Simulation summary

At the PBE+D3 level, HfAu [P4/nmm] shows a unit cell dimension a of 3.474 Å and a unit cell dimension c of 6.307 Å. In the lab, HfAu (P4/nmm) shows a = 3.46 Å (TiCu type (B11)). According to PBE+D3, α-quartz GeO2 [P3121] has a volume of 13.7 Å³ per atom. When it is measured, the volume is 13.54 Å³/atom (298 K, diffraction). According to r2SCAN+D3, double perovskite cesium sodium iron chloride (remark: without LO-TO splitting) has an ω_max(Γ) of 293 cm-1. In the lab, it shows a highest zone-centre phonon of 299.7 cm⁻¹ (single crystal, 110 K, polarised Raman scattering). At the AM05 level, akimotoite (magnesium metasilicate) shows a unit cell dimension a of 4.751 Å and a unit cell dimension c of 13.623 Å. Experiment gives it a = 4.728, c = 13.559 Å (ilmenite type). At the MS2 level, Lu5Si3 [P6_3/mcm] shows a ΔE_f of -0.68 eV/atom. At the r2SCAN+D3 level, CaF2 [Fm-3m] shows a zone-center TO phonon frequency of 269 cm-1. Experimentally, CaF2 (Fm-3m) has a zone-centre TO phonon of 258 cm⁻¹ (fluorite, far-IR reflectance). At the rVV10 level, rock-salt yttrium monosulfide shows a volume of 21.6 Å³ per atom. When YS (Fm-3m) is measured, the volume is 20.65 Å³/atom (diffraction). According to BEEF-vdW, β-GaS [P63/mmc] has a volume of 23.8 Å³ per atom. Experiment gives GaS (P63/mmc) a volume of 21.57 Å³/atom (diffraction). According to revPBE+D3, lithium trihydrogen selenite (Li(H2SeO3)(HSeO3)) [Pc] has a ΔE_f of -1.02 eV/atom. Experiment gives it a formation enthalpy of -1371.7 kJ/mol (single crystal, 298.15 K, solution calorimetry). At the PBE0 level, wurtz-stannite MgCu2SiS4 (using the r²SCAN-relaxed structure) shows a calculated E_g^dir of 3.77 eV. Measurements on MgCu2SiS4 (Pmn21) find an optical gap of 3.2 eV (at an unstated temperature, by diffuse reflectance). At the BEEF-vdW, with its ensemble's spread level, cubic Laves phase V2Hf shows a ΔE_f of 0.03 eV/atom. At the DFT-HSE06 level, euclase (BeAlSiO5H) (remark: of the electrons alone, at long wavelengths) shows an optical refractive index of 1.64 and an optical birefringence of 0.0195. Experimentally, it has a refractive index of 1.66 (euclase, at 589 nm, single value) and a size of the birefringence of 0.019 (euclase, single crystal, at 589 nm). According to vdW-DF3-opt2, K2CeP2O8 [I4_1/amd] has a unit cell dimension a of 6.870 Å and a unit cell dimension c of 17.717 Å. In experiments on K2CeP2O8 (I41/amd), a = 7.032, c = 16.68 Å (diffraction). At the revPBE level, scheelite strontium tungstate [I4_1/a] shows a total (electronic + ionic) dielectric constant of 10.4. Measurements on SrWO4 (I41/a) find a static permittivity of 7.9 (ceramic, microwave frequency). According to G0W0@r2SCAN, plus r2SCAN's shift by spin-orbit coupling, Bi12SiO20 [I23] (on the r2SCAN structure) has a calculated band-gap energy of 3.48 eV. When it is measured, the band gap is 3.25 eV (298 K). According to optB86b-vdW, A15 AuNb3 has a total magnetic moment per atom of 0.00 μ_B/atom.